First-principles data

Task: estimate the r2SCAN+D3(BJ) result for NaLiH4O2BrI [Pm, no. 6] (at 4 GPa).
Answer: volume per atom 13.4 Å³/atom

Q: What does PBEsol give for Sc3AlN4 [C2/m, no. 12] (biaxially strained by +1.5% in the (001) plane)?
A: The volume per atom is 10.7 Å³/atom.

Q: What does HSE06 give for La4Ga2SiGe5 [C2, no. 5]?
A: The volume per atom is 23.3 Å³/atom.

Q: What does HSE06 give for HfTi2Ag2NiAl3 [Amm2, no. 38]?
A: The volume per atom is 16.3 Å³/atom.

Q: What does LDA give for Sr2GaSi [Amm2, no. 38]?
A: The volume per atom is 27.5 Å³/atom.

Task: estimate the PBEsol result for 3R-LaCuO2 (biaxially strained by +2.4% in the (0001) plane).
Answer: volume per atom 18.2 Å³/atom
In the lab, unstrained LaCuO2 (R-3m) shows a volume of 18.10 Å³/atom (diffraction).

Task: estimate the r2SCAN result for VAg [P4/nmm, no. 129].
Answer: volume per atom 15.3 Å³/atom

Q: What does AM05 give for RuCu2Al2 [P3m1, no. 156]?
A: The volume per atom is 14.2 Å³/atom.